Benchmark for GaSbCl6 (P21/c)

Volume: calculated: HSE06+D3 28.16 Å³/atom; r2SCAN+rVV10 28.14 Å³/atom | experiment: 29.48 Å³/atom (diffraction)